Simulation summary

We ran r²SCAN on Zn3Al2Te6 (space group R3) and found that its ε(0) is 9.9.
We ran r²SCAN on Na2ThP2 (space group P-3m1) (+4.5% uniaxial strain along [0001]) and found that its ε(0) is 21.0.
When SrBa2Cl6 (space group P-62m) is calculated with r2SCAN+D3(BJ), the ε(0) is 9.1.
When AuCaSrP (space group F-43m) is calculated with N12 (remark: doubtful), the ε(0) is 50.2.
We ran r²SCAN on Li2PtS2 (space group Cmc21) and found that its ε(0) is 39.5.
We ran r²SCAN on indium oxyfluoride (InOF) (space group P2_1/c) and found that its ε(0) is 14.9.
When GeO2 (P42/mnm) is measured, the static permittivity is 14.5 (single crystal, in the basal plane, infrared reflectance). When α-PbO2-type germanium dioxide is calculated with GGA-PBEsol, the ε(0) is 14.2.
In the lab, Y2O3 (Ia-3) shows a static permittivity of 15 (approximate value). We ran GGA-PBEsol on B-type yttrium oxide and found that its ε(0) is 21.8.